DFT results

optB88-vdW gives TaPd6Sb in P4/mmm, No. 123 a formation enthalpy of -0.4 eV atom⁻¹.

PET-MAD-S 1.6 (machine-learned potential) predicts that Na3LuBrCl5 in P1 (remark: without LO-TO splitting) has a highest optical phonon frequency at Γ of 262 cm^-1.

GGA-PBEsol predicts that SrGa2Se2Te2 in Cccm, No. 66 has an average volume per atom of 29 Å^3/atom.

GGA-PBEsol predicts that BeCdSe2 in Cm (at 1 GPa) has an average volume per atom of 21 Å^3/atom.

As measured, SbNbO4 (Pna21) has a band gap of 3.1 eV (powder). GGA-PBEsol predicts that SbNbO4 in Cmc21, No. 36 has a calculated smallest direct gap of 2.346 eV.

Experimentally, unstrained BaO2 (I4/mmm) has a volume of 16.33 Å³/atom (diffraction). GGA-PBEsol predicts that tetragonal barium peroxide (biaxially strained by -3% in the (110) plane) has an average volume per atom of 15 Å^3/atom.

In experiments on CdIn2O4 (Fd-3m), the volume is 13.75 Å³/atom (diffraction). r²SCAN gives spinel CdIn2O4 in Fd-3m an average volume per atom of 14 Å^3/atom.

PBEsol+D3 gives KGeP in P63mc a hole effective mass mh* harmonically averaged over directions of 0.346 m0.

r2SCAN+SOC predicts that Sc4Au3In in R-3m (-2% biaxial strain in the (10-10) plane) has an average DOS within approximately ±0.2 eV of the Fermi level of 0.657 states/eV per atom, an energy difference ΔE with respect to the unstrained lattice of 7.861 meV/atom and an average in-plane normal stress (+ tensile, − compressive) of -3.093 GPa.

r2SCAN+D3(BJ)-ATM predicts that AgSn3 in R-3m has a formation enthalpy of 0.2 eV atom⁻¹.

DFT-LDA predicts that Ca2AuSb in P4/mmm, No. 123 has an average DOS within approximately ±0.2 eV of the Fermi level of 0.296 states/eV per atom and a mean Fermi speed of 6.701 10⁵ m/s.

r²SCAN predicts that AgCdVSO3 in P1, No. 1 has a bulk modulus B0 of 28 GPa.

PET-MAD-S 1.6 (machine-learned potential) gives Zn3Te2O in Cmc21, No. 36 an aggregate shear-wave velocity VS of 2.273 km s⁻¹ and an elastic Debye temperature θD of 272.8 K.

r²SCAN gives La2PtPdP2 in P-6m2 (+2% biaxial strain in the (0001) plane, other dimensions held) an average DOS within approximately ±0.2 eV of the Fermi level of 0.233 states/eV per atom, an energy difference ΔE with respect to the unstrained lattice of 15.61 meV/atom and an average in-plane normal stress (+ tensile, − compressive) of 5.576 GPa.

r2SCAN+SOC gives Fr2TlGaCl6 in Fm-3m, No. 225 a calculated Eg of 2.8 eV.

DFT-LDA predicts that RuPt in R-3m, No. 166 has an average DOS within approximately ±0.2 eV of the Fermi level of 0.963 states/eV per atom and a mean Fermi speed of 5.287 10⁵ m/s.

HSE06+D3 predicts that YHSeS in Pm, No. 6 has an average distance between each Se atom and its closest neighbour of 2.112 Å and an average distance between each S atom and its closest neighbour of 2.050 Å.

MS0 gives Mg3Sc3Zn2Al in P-62m (on the lattice of Mg3Y3Zn2Al) an average DOS within approximately ±0.2 eV of the Fermi level of 0.586 states/eV per atom.

GGA-PBEsol gives lithium oxybromide antiperovskite a bulk modulus B0 of 53 GPa.

GGA-PBEsol predicts that Sc2Zr2FeRuCo2 in I4mm (+1.2% biaxial strain in the (001) plane) (remark: without LO-TO splitting) has a highest optical phonon frequency at Γ of 308 cm^-1.

PBEsol+DMFT predicts that VFeRhPt in Pmmm (-0.5% uniaxial strain along [001]) has a maximum PM-phase persistent d-shell moment of 1.651 μ_B, a largest instantaneous d-shell magnetic moment of 2.351 μ_B and a mass enhancement factor of 2.678.

MACE-MPA-0 (machine-learned potential) predicts that CsKCd2OSe2 in Cm, No. 8 has a formation enthalpy of -1.1 eV atom⁻¹.

PET-OMAD-S (machine-learned potential) gives KRhSe2 in R3m, No. 160 a lowest optical phonon frequency at Γ (imaginary shown as negative) of 98.53 cm^-1, an isotropic average of the lattice thermal conductivity tensor at 300 K of 4.896 W m-1 K-1, a phonon thermal conductivity perpendicular to the c-axis at 300 K of 6.528 W m-1 K-1, a lattice thermal conductivity κL along c at 300 K of 1.630 W m-1 K-1 and an average lattice thermal conductivity of the isotopically pure crystal at 300 K of 4.970 W m-1 K-1.

HSE predicts that BaMg2AgGa in I4mm has an average DOS within approximately ±0.2 eV of the Fermi level of 0.518 states/eV per atom.